DFT results

A (100) slab of TlSe-type TlInS2 (3.9 Å thick film) was studied in r2SCAN, where its ionisation energy equals 5.91 eV.
C substituting for N (site 1 of 2) in β-Ge3N4 (P63/m) (1 in 24) was studied in r2SCAN, where its total magnetization of the cell equals 1 μ_B and its largest on-site spin moment equals 0.466 μ_B.
The (11-20) surface of MgZnO2 (P-6m2) (5.2 Å film) was studied in r2SCAN, where its avg. NN distance rNN equals 1.962 Å, its z_max − z_min of the slab's atomic positions equals 3.582 Å and its min. internuclear distance equals 1.949 Å.
Within PBE, LiAg3Cl4 (C2/m) is found to have a CBM effective mass of 0.31 m₀.
In the lab, In2O3 (Ia-3) shows an electron affinity of 4.5 eV. Within LAK, a (110) slab of In2O3 (C2/m) (6.4 Å thick film) is found to have a conduction band minimum below the vacuum level of 5.20 eV.
A (11-20) slab of RuIr (P-6m2) (6.8 Å thick film) was studied in PBEsol, where its work function equals 4.71 eV.
Within PBEsol, Be (Cmcm) is found to have a DOS within ~0.4 eV of EF of 0.066 states/eV per atom.
Sr4HfZrTi2O12 (Pmm2) was studied in PBE (remark: doubtful: it includes the strain energy of another functional's geometry), where its formation energy from the elements equals -3.41 eV/atom.
Within r2SCAN, Li7ZnSi4 (R3m) (close pair) (remark: doubtful) is found to have a defect pairing energy (negative when pairing is favourable) of -0.128 eV.
Within PBE, a (010) slab of Si2GeN4 (P21/m) (4.4 Å thick film) is found to have a calculated electronic band gap of 0.69 eV.
GdSc4In3O12 (P3m1) was studied in B3LYP, where its net magnetization equals 0.35 μ_B/atom.
Measurements on bulk SnO2 (rutile, P42/mnm) find a band gap of 3.8 eV (powder, UV-vis-NIR diffuse reflectance). Within HSE03, a (010) slab of SnO2 (Pbca) (14.5 Å thick film) is found to have a calculated electronic band gap of 2.79 eV.